- Sr2Pt3AuPb4 in P-4m2: r2SCAN cell volume per atom 25.8 Å3/atom
- tetragonal Au2AgCuBa4O8 in I4/mmm, at 10 GPa: r2SCAN cell volume per atom 15.8 Å3/atom
- HfZr2In in P4/mmm: PBEsol cell volume per atom 21.2 Å3/atom
- orthorhombic ZrTb3As4 in Cmmm: PET-OMat-S (machine-learned potential) cell volume per atom 23.6 Å3/atom
- tetragonal BiSn3Pt4Ba2 in P-4m2: PET-OMat-S (machine-learned potential) cell volume per atom 25.5 Å3/atom
- hexagonal Ni6PtCo in P-6m2: PET-OMat-S (machine-learned potential) cell volume per atom 11.5 Å3/atom
- hexagonal Al2Cd3Sr in P6/mmm: r2SCAN cell volume per atom 23.5 Å3/atom
- monoclinic SnCdCs2TeSe3 in Cm: r2SCAN cell volume per atom 35.9 Å3/atom
- tetragonal FeN in I4/mmm: rMS-RPBEl cell volume per atom 8.4 Å3/atom; vs experiment: FeN (F-43m): volume = 9.99 Å³/atom (diffraction)
- tetragonal WYO4 in I4_1/a, at 3 GPa: r2SCAN cell volume per atom 12.2 Å3/atom
- trigonal Mg2Cd2SeTe3 in P3m1: SCAN+rVV10 cell volume per atom 32.0 Å3/atom
- trigonal Hf2CaBa3S8 in P-3m1: HSE06 cell volume per atom 29.7 Å3/atom
- triclinic C3H5N9 in P-1, -2% biaxial strain in the (001) plane: rVV10 cell volume per atom 9.5 Å3/atom; vs experiment: unstrained C3H5N9 (P-1): volume = 9.92 Å³/atom (150 K, diffraction)
- trigonal Mn3Ti9CN2 in P-3m1: MACE-MPA-0 (machine-learned potential) cell volume per atom 13.8 Å3/atom
- trigonal Al3Mn4Hf2 in P-3m1: PBEsol cell volume per atom 13.8 Å3/atom
- monoclinic Ti2Hf2C3 in C2/m: PBEsol cell volume per atom 12.8 Å3/atom
- monoclinic CdK2Cl4 in C2/m: MACE-MPA-0 (machine-learned potential) cell volume per atom 28.8 Å3/atom
- triclinic CsGeTaS5 in P-1, +2.4% biaxial strain in the (001) plane: PET-OMAD-S (machine-learned potential) cell volume per atom 26.8 Å3/atom
- rhombohedral VInMg2O6 in R3: r2SCAN cell volume per atom 10.6 Å3/atom
- Pt2PbSi2 in P63/mmc: PBEsol cell volume per atom 18.3 Å3/atom
- Ba2OTe in P4/nmm, -2% biaxial strain in the (001) plane: PBEsol cell volume per atom 30.4 Å3/atom; vs experiment: unstrained Ba2OTe (P4/nmm): volume = 31.49 Å³/atom (200 K, diffraction)
- Cr2B in I4/mcm, -2% biaxial strain in the (001) plane: r2SCAN cell volume per atom 9.0 Å3/atom; vs experiment: unstrained Cr2B (I4/mcm): volume = 9.67 Å³/atom (diffraction)
- orthorhombic In3Zn2MgBa6 in Immm: PBEsol cell volume per atom 35.1 Å3/atom
- tetragonal AlNb8 in I4/mmm: PET-OMAD-S (machine-learned potential) cell volume per atom 17.4 Å3/atom
- monoclinic NiTa3O8 in Cm: MACE-MPA-0 (machine-learned potential) cell volume per atom 13.6 Å3/atom
- tetragonal CrCa2O3I in P4/nmm: LDA cell volume per atom 15.6 Å3/atom
- orthorhombic Cu2BaSiSe4 in I222, +0.8% uniaxial strain along [100]: SevenNet-0 (machine-learned potential) cell volume per atom 25.5 Å3/atom
- triclinic Zn2Cu3Cd3Ba8 in P1: SevenNet-l3i5 (machine-learned potential) (remark: doubtful: it relaxed to a cell whose proportions differ from the given one's by over 8%) cell volume per atom 36.8 Å3/atom
- tetragonal In8P7Sb in P-4m2: PET-OMAD-S (machine-learned potential) cell volume per atom 26.4 Å3/atom
- rhombohedral TaHf2Se6 in R-3: rev-vdW-DF2 cell volume per atom 23.6 Å3/atom
- HF in Fm-3m, at 1.5 GPa: rev-vdW-DF2 cell volume per atom 5.2 Å3/atom
- hexagonal Zn3Nb4 in P6/mmm: HSE06 cell volume per atom 16.0 Å3/atom